When orthorhombic La$_{2}$AlSi$_{2}$ (Immm) (at the lattice parameters of Sc$_{2}$AlSi$_{2}$) is calculated with GGA-PBEsol, the calculated band-gap energy is 0.00 eV.

When orthorhombic Cd$_{2}$Zn$_{2}$SeTe$_{3}$ (Amm2) is calculated with evGW0@r²SCAN, the calculated band-gap energy is 1.20 eV.

When trigonal YGaN$_{2}$ (P3m1) is calculated with HSE06@PBE, the calculated band-gap energy is 2.40 eV.

We ran optB88-vdW on orthorhombic Hf$_{2}$PdN (Cmcm) and found that its calculated band-gap energy is 0.00 eV.

We ran r²SCAN on monoclinic Si$_{3}$GeC$_{6}$ (Cm) (-1.2% axial strain in the [100] direction) and found that its calculated band-gap energy is 0.69 eV.

We ran LDA on hexagonal MgSnSeTe (P6$_{3}$mc) (at the lattice parameters of CdSnSeTe) and found that its calculated band-gap energy is 0.78 eV.

When tetragonal Ni$_{5}$PbAs (P4/mmm) is calculated with HSE06, the calculated band-gap energy is 0.00 eV.

We ran WC on rhombohedral In$_{2}$Al$_{5}$P$_{6}$As (R3m) and found that its calculated band-gap energy is 1.15 eV.

We ran B3PW91 on open-framework silicon (Si24) (shear strain of +2.25% between the [010] and [100] directions) and found that its calculated band-gap energy is 1.50 eV. When unstrained Si (orthorhombic o-Si24 (CAS zeolite type), Cmcm) is measured, the band gap is 1.3 eV (quasidirect, approximate).

We ran GLLB-SC on tetragonal MgBeGe$_{2}$P$_{4}$ (I$\bar{4}$) and found that its calculated band-gap energy is 2.06 eV.

We ran GFN1-xTB (tight binding) on cubic Ge$_{7}$C (P$\bar{4}$3m) ((111) plane strained biaxially by +0.8%) and found that its calculated band-gap energy is 0.00 eV.

When tetragonal Ba$_{2}$HfGeO$_{6}$ (P4/mmm) (+2% axial strain in the [100] direction) is calculated with LDA, the calculated band-gap energy is 1.66 eV.

When orthorhombic La2Ag2AlInGa4 (Pmm2) is calculated with HSE06, the calculated band-gap energy is 0.00 eV.

When cubic GdPd$_{3}$B (Pm$\bar{3}$m) is calculated with AM05, the calculated band-gap energy is 0.00 eV.

We ran HLE16 on Rb2KAg3Sb2 (R-3m) (-2% biaxial strain in the (10-10) plane) and found that its calculated band-gap energy is 2.21 eV.

When tetragonal K2BaPtO4 (I-4m2) is calculated with HSE06 (remark: doubtful: a missing or small moment may come from starting with too little spin, or none), the calculated band-gap energy is 0.66 eV.

When MgSiO3 post-perovskite (Cmcm) (+2.4% uniaxial strain along [100]) is calculated with HSE06, the calculated band-gap energy is 6.72 eV. As measured, unstrained MgSiO3 (enstatite, Pbca) has a band gap of 8.8 eV (300 K, normal-incidence specular reflectance).

When tetragonal Zr$_{5}$WZn$_{2}$ (I4/mmm) is calculated with r²SCAN+SOC, the calculated band-gap energy is 0.00 eV.

When tetragonal Ag$_{3}$Hg$_{2}$F$_{7}$ (I4/mmm) (at 16 GPa) is calculated with HSE06, the calculated band-gap energy is 1.33 eV.

We ran mBJ on orthorhombic Cd$_{4}$Zn$_{4}$Se$_{7}$Te (Pmm2) and found that its calculated band-gap energy is 1.94 eV.

We ran N12 on trigonal SrCu$_{2}$GeS$_{4}$ (P3$_{2}$21) (+1.5% axial strain in the [11$\bar{2}$0] direction) and found that its calculated band-gap energy is 1.47 eV. In the lab, unstrained SrCu2GeS4 (trigonal) shows a band gap of 2.8 eV.

We ran DD-r²SCANH on cubic LiBa$_{4}$Nb$_{3}$O$_{12}$ (Im$\bar{3}$m) and found that its calculated band-gap energy is 4.58 eV.

When hexagonal ZrMn$_{6}$GaSn$_{5}$ (P$\bar{6}$m2) (at the lattice parameters of ZrMn$_{6}$GaPb$_{5}$) is calculated with HSE06, the calculated band-gap energy is 0.00 eV.

We ran HSE06 on orthorhombic Ir$_{2}$Co$_{3}$PtAl$_{2}$ (Pmmm) ((001) plane strained biaxially by +1%) and found that its calculated band-gap energy is 0.00 eV.

When tetragonal CBrN (P4/nmm) is calculated with DD-PBE0, the calculated band-gap energy is 8.74 eV.

When rhombohedral ScAl$_{2}$BN$_{4}$ (R3m) is calculated with mTASK, the calculated band-gap energy is 4.11 eV.

When monoclinic BaAg$_{2}$PbSSe$_{3}$ (Cm) (at the lattice parameters of BaAg$_{2}$GeSSe$_{3}$) is calculated with LDA, the calculated band-gap energy is 0.00 eV.

When tetragonal WMo$_{2}$SiN$_{2}$ (P4mm) is calculated with GGA-PBEsol, the calculated band-gap energy is 0.00 eV.

We ran OFR2 on L11 silver antimony telluride and found that its calculated band-gap energy is 0.00 eV. As measured, AgSbTe2 (alloy, Fm-3m) has a band gap of 0.3 eV (optical reflectance).

When FeNi7B4 (Cmm2) (+4.5% shear strain between [001] and [010]) is calculated with LDA (VWN), the calculated band-gap energy is 0.00 eV.

We ran SCAN on TiRh4Al5 (P4/mmm) and found that its calculated band-gap energy is 0.00 eV.

We ran optB88-vdW on BaCa5O6 (C2/m) and found that its calculated band-gap energy is 3.23 eV.